Calculated properties

rutile-type zirconium dioxide, (100) biaxial strain, ε = +1.2%
functional: HSE06@PBE
calculated E<sub>g</sub>^dir: 5.485 eV
measured: unstrained ZrO2 (monoclinic, P21/c): smallest direct gap 5.3 eV (electron energy loss spectroscopy)

Ga<sub>2</sub>NAs in P3m1, (10-10) biaxial strain, ε = +0.5%
functional: PET-OMAD-S (machine-learned potential)
V/N: 16.7 Å^3/atom

LuBiAl2O6 in Fm-3m, using the LuYAl2O6 cell parameters
functional: GGA-PBEsol
calculated energy gap: 2.57 eV

ZnCaSeTe in R3m
functional: PBE0@PBE
calculated E<sub>g</sub>^dir: 3.045 eV

brannerite-type ZnV2O6 in C2/m, -0.8% biaxial strain in the (001) plane
functional: r²SCAN
V/N: 10.9 Å^3/atom
measured: unstrained ZnV2O6 (C2): volume 11.07 Å³/atom (diffraction)

Ti<sub>2</sub>ScKO<sub>6</sub> in I-42m
functional: GGA-PBE
calculated energy gap: 2.09 eV

Ni<sub>3</sub>Sc in Pm-3m
functional: GGA-PBEsol
near-Fermi-level density of states (DOS, window half-width ≈ 0.2 eV): 0.964 states/eV per atom
mean Fermi speed: 2.159 10⁵ m/s
spin polarization ratio near the Fermi energy: -42.67 %
G<sub>H</sub>: 79.10 GPa
E<sub>VRH</sub>: 204.6 GPa
C<sub>11</sub>: 238.9 GPa

MnRh in P4/mmm
functional: PET-OMat-S (machine-learned potential)
remark: not the ground state
V/N: 12.5 Å^3/atom
measured: volume 13.75 Å³/atom (diffraction)

Sr2H2ClBr in P4mm, +0.8% uniaxial strain along [100]
functional: LDA
V/N: 19.2 Å^3/atom

Ga4TeSe3 in P3m1, +2.25% uniaxial strain along [11-20], other dimensions held
functional: rVV10
mean NN distance: 2.529 Å
shortest Te nearest-neighbour distance: 2.663 Å
largest Te–ligand distance in the first coordination shell: 2.671 Å

ordered In<sub>0.5</sub>Ga<sub>0.5</sub>N in P3m1, P3m1 ordering, 50% unlike pairs
functional: GGA-PBE
remark: doubtful: it includes the strain energy of another functional's geometry
relative energy vs. the P3m1 ordering with 25% heteroatomic pairs: 1.832 meV per atom

ordered ScIn<sub>0.5</sub>Ga<sub>0.5</sub>S<sub>3</sub> in P-3m1
functional: GGA-PBE
calculated density: 3.393 g/cm³
mean NN distance: 2.540 Å
cell parameter a: 4.119 Å
unit-cell edge length c: 15.55 Å
first-shell ⟨d⟩ at the S site: 2.595 Å

ordered Mg<sub>0.25</sub>Hg<sub>0.5</sub>Zn<sub>0.25</sub>S in P3m1
functional: PBE+D3
remark: doubtful: it includes the strain energy of another functional's geometry
E<sub>form</sub>: -0.86 eV atom⁻¹

TiVO4 in I-4m2, started as F222
functional: HSE06
largest local magnetic moment (spin contribution): 0.856 μB

Ga<sub>3</sub>AsSb<sub>2</sub> in Imm2
functional: GGA-PBE
lowest zone-center optical phonon frequency (negative if imaginary): 55.50 cm^-1

GeBi<sub>2</sub>Se<sub>2</sub>Te<sub>2</sub>, nanosheet
functional: HSE06@PBE
calculated energy gap: 0.75 eV

TiWN in P3m1
functional: SevenNet-0 (machine-learned potential)
E<sub>form</sub>: -0.92 eV atom⁻¹

barium hafnium sulfide in P4mm
functional: MACE-MPA-0 (machine-learned potential)
E<sub>form</sub>: -1.82 eV atom⁻¹

cubic zinc sulphide
functional: PBEsol+D3(BJ)
calculated energy gap: 2.08 eV
measured: band gap 3.54 eV (sphalerite, 298 K)

ordered Na<sub>0.5</sub>Li<sub>0.5</sub>AgIn<sub>2</sub>S<sub>4</sub> in C2, (001) biaxial strain, ε = +3%
functional: HSE06@PBE
calculated energy gap: 2.07 eV

TiNb3CN3 in P4/mmm, +2% biaxial strain in the (001) plane
functional: r²SCAN
V/N: 10.9 Å^3/atom

TiScCN in R3m
functional: PET-MAD-S 1.6 (machine-learned potential)
V/N: 10.8 Å^3/atom

CuAl in P-1
functional: PET-MAD-S 1.6 (machine-learned potential)
E<sub>form</sub>: -0.23 eV atom⁻¹
measured: CuAl (C2/m): formation enthalpy -9.8 kcal/mol, or -0.212 eV/atom (298 K)

calcium fluoride in Fm-3m, (111) biaxial strain, ε = -1%
functional: AM05
V/N: 13.4 Å^3/atom
measured: unstrained CaF2 (Fm-3m): volume 13.58 Å³/atom (diffraction)